AgAcPb2Se4 (space group I4/mmm) | DFT (PBEsol) | compression modulus 56 GPa
ReFePd (space group P3m1) | r2SCAN meta-GGA (remark: not the ground state; doubtful; without LO-TO splitting) | maximum zone-center phonon frequency (no LO-TO splitting) 304 cm^-1
AuPd (space group I4₁/amd) | r2SCAN meta-GGA | c-axis resistivity–mean free path product 17.17 10⁻¹⁶ Ω m²
dolomite-type C₂MgO₆Sr, (0001) in-plane biaxial strain of -2% | r2SCAN+D3(BJ) | lowest q = 0 optical phonon frequency ν_opt (minus sign if imaginary) 94.69 cm^-1 | ε∞ (isotropic average) 2.629 | zero-frequency electronic refractive index (directional average) 1.621 | birefringence n∥ − n⊥ relative to the optic axis -0.155
AsNaZn (space group P6₃/mmc) | PET-OMAD-S (machine-learned potential) | formation energy -0.4 eV/atom
Nb5Zn (space group P-62m) | PET-OMAD-S (machine-learned potential) | cell volume per atom 17 Å³ per atom
silver cyanide (space group P6mm) | rev-vdW-DF2 (remark: without LO-TO splitting) | maximum zone-center phonon frequency (no LO-TO splitting) 2244 cm^-1; vs expt.: AgCN (R3m): highest zone-centre phonon 2164 cm⁻¹ (powder, infrared spectroscopy)
CoCuHfSi₂ (space group I-4m2), at the lattice parameters of HfRhCuSi₂ | AM05 | calculated band gap Eg 0.0 eV
CoNiCuAl3 (space group P3m1) | EAM (force field) | C44 22.60 GPa | VRH Poisson's ratio 0.381 | longitudinal sound speed in the polycrystalline material 4.618 km s⁻¹ | polycrystalline transverse sound velocity 2.022 km s⁻¹ | Debye temperature from elastic wave velocities 286.6 K
tetraphosphorus triselenide (space group Pnma) | r2SCAN+D3(BJ) (remark: without LO-TO splitting) | maximum zone-center phonon frequency (no LO-TO splitting) 492 cm^-1
Cd₅O₆Sr (space group C2/m) | HSE06 hybrid DFT | cell volume per atom 14 Å³ per atom
φ-AgIn₂ | mBEEF | cell volume per atom 22 Å³ per atom; vs expt.: volume 22.17 Å³/atom (diffraction)